Formula  Symmetry  Case  Method  Volume per atom [Å³ per atom]  observed
C15 TiCr$_{2}$  -  +1.2% [111] uniaxial strain  PBEsol  13.0  unstrained TiCr2 (P63/mmc): volume = 14.05 Å³/atom (diffraction)
ordered SrPdGe$_{0.5}$Si$_{0.5}$  P4mm, tetragonal  -  PBEsol  22.6  -
Ga2Al4P5As  Cm  +2% biaxial strain in the (001) plane  r²SCAN  21.3  -
GeSi4C7  Amm2  -  r²SCAN+rVV10  13.7  -
HfFeRhIn  F-43m, cubic  -  r²SCAN-L  15.9  -
MgAu$_{5}$Ag$_{2}$  I4/mmm, tetragonal  -  PET-OMAD-S (machine-learned potential)  16.8  -
anticotunnite Li$_{2}$O  -  +0.75% [001] uniaxial strain  PBEsol  7.7  unstrained Li2O (Fm-3m): volume = 8.18 Å³/atom (diffraction)
fluorite-type PtAl$_{2}$  Fm-3m, cubic  -  LAK  17.3  volume = 17.20 Å³/atom (diffraction)
La$_{2}$Ag$_{3}$Au  Pmm2, orthorhombic  -  r²SCAN  24.6  -
Sb$_{2}$Ga$_{3}$As$_{5}$  Imm2, orthorhombic  -  PET-OMat-S+D3(BJ) (machine-learned potential)  26.3  -
orthorhombic PtIrRuMo₃  Amm2  -  PBEsol  14.6  -
TiTaFeIr  F-43m  -  MACE-MPA-0 (machine-learned potential)  15.0  -
FeCo$_{7}$  Fmmm, orthorhombic  -  r²SCAN  10.9  -
LaIrPd  Imma, orthorhombic  +3% biaxial strain parallel to (001)  CHGNet 0.3.0 (machine-learned potential)  20.1  -
Bi$_{2}$RuTiO$_{6}$  R-3m, rhombohedral  at 6 gigapascals  PBEsol  11.9  -
rock-salt ScN  Fm-3m, cubic  +1.5% biaxial strain parallel to (110)  r²SCAN  11.6  unstrained ScN (Fm-3m): volume = 11.39 Å³/atom (diffraction)